Simulation summary

crystal & symmetry & system & method & remark & result & expt. \\
\hline
KScHf$_{2}$O$_{6}$ & Amm2, #38 & - & LDA & - & theoretical band-gap energy 3.34 eV & - \\
Ni$_{4}$HfZrSi$_{4}$ & Cmmm, #65 & - & GGA-PBEsol & - & volume 13.3 Å³/atom & - \\
Ga$_{3}$AlAs$_{4}$ & P3m1, #156 & - & PBEsol+D3 & - & theoretical lowest direct bandgap 0.664 eV & Ga0.75Al0.25As (alloy, F-43m): band gap 1.81 eV (film, 300 K, direct, reflectivity) \\
SiCO$_{4}$ & C222$_{1}$, #20 & -2.4% uniaxial strain parallel to [001] & GGA-PBEsol & - & theoretical band-gap energy 6.48 eV & - \\
willemite-II trisilicon tetranitride & I$\bar{4}$3d, #220 & +3% uniaxial strain parallel to [001] & GFN1-xTB (tight binding) & - & conduction-band effective mass 0.75 m_0 & Si3N4 (amorphous): electron mass 0.5 m_e (film, approximate value) \\
B$_{2}$NP & R3m, #160 & uniaxial ε_[0001] = +2.4%, ε$_{⊥}$ = 0 & rev-vdW-DF2 & - & E$_{strain}$ 9.028 meV atom⁻¹; applied uniaxial stress (σ > 0 for tension) 13.23 GPa & - \\
rhombohedral perovskite potassium metaniobate & - & +1% uniaxial strain parallel to [11$\bar{2}$0] & HSE06@PBE & - & theoretical lowest direct bandgap 5.036 eV & - \\
MnFe2Co4Ni5 & Pmmm & +1.2% uniaxial strain along [001] & vdW-DF & - & net spin moment 1.37 Bohr magnetons per atom & - \\
Mg$_{4}$STe$_{3}$ & P$\bar{4}$m2, #115 & - & GGA-PBE & - & elastic constant C$_{33}$ 44.10 GPa; elastic constant C$_{44}$ 18.59 GPa; ν$_{H}$ 0.341; aggregate compressional wave velocity V$_{P}$ 4.060 km/s; transverse sound velocity v$_{t}$ of the polycrystalline aggregate 1.995 km/s; elastic Debye temperature θ$_{D}$ 212.0 K & - \\
Mg$_{2}$ZrSnO$_{6}$ & Fm$\bar{3}$m, #225 & - & MACE-MPA-0 (machine-learned potential) & without LO-TO splitting & ω$_{max}$(Γ) 872 cm^-1 & - \\
L12 Pd$_{3}$Au & Pm$\bar{3}$m, #221 & (110) biaxial strain, ε = +2% & r²SCAN & - & volume 15.9 Å³/atom & - \\
W$_{2}$Mo$_{2}$S$_{7}$Se & Pm, #6 & uniaxial ε_[010] = -3%, ε$_{⊥}$ = 0 & GFN1-xTB (tight binding) & - & m$_{h}$* (harmonic average over directions) 0.961 m_0; E$_{strain}$ 9.457 meV atom⁻¹; applied uniaxial stress (σ > 0 for tension) -5.997 GPa & - \\
Pb$_{2}$ZrTaO$_{6}$ & P4/mmm, #123 & constrained to the Ba$_{2}$ZrTaO$_{6}$ lattice & r²SCAN & - & density of states within about 0.2 eV of the Fermi energy 0.458 states/eV per atom & - \\
germanium(II) sulfide (GeS) & R3m, #160 & (0001) biaxial strain, ε = -1.5% & r²SCAN & doubtful: it relaxed to a cell whose proportions differ from the given one's by over 8% & volume 22.0 Å³/atom & unstrained GeS (Pnma): volume 20.54 Å³/atom (diffraction) \\
AuNi$_{3}$In$_{2}$ & P$\bar{6}$m2, #187 & - & RPBE & doubtful & density of states within about 0.2 eV of the Fermi energy 0.571 states/eV per atom & - \\
MgHgZn$_{2}$S$_{4}$ & P3m1, #156 & - & SCAN & - & theoretical band-gap energy 1.31 eV & - \\